Relaxed structures from a DFT study of InAs (F-43m) with Hg on 6.25% of the In sites (1.1×10²¹ cm⁻³); periodic array of neutral dopants, at the undoped r2SCAN+rVV10 lattice

They can include metastable forms, forms that only their symmetry keeps from distorting, and reference structures, such as a clean host or a free molecule. Many lattices were held, and may come from another functional.

A doped cell (HgIn15As16), relaxed in r2SCAN on the undoped crystal's lattice:
{"group": "I-43m", "cell": {"a": 12.165}, "sites": [["As", "8c", 0.1247, 0.1247, 0.1247], ["As", "24g", 0.1246, 0.1246, 0.6257], ["Hg", "2a", 0, 0, 0], ["In", "6b", 0, 0, 0.5], ["In", "24g", 0.0016, 0.2496, 0.2496]]}
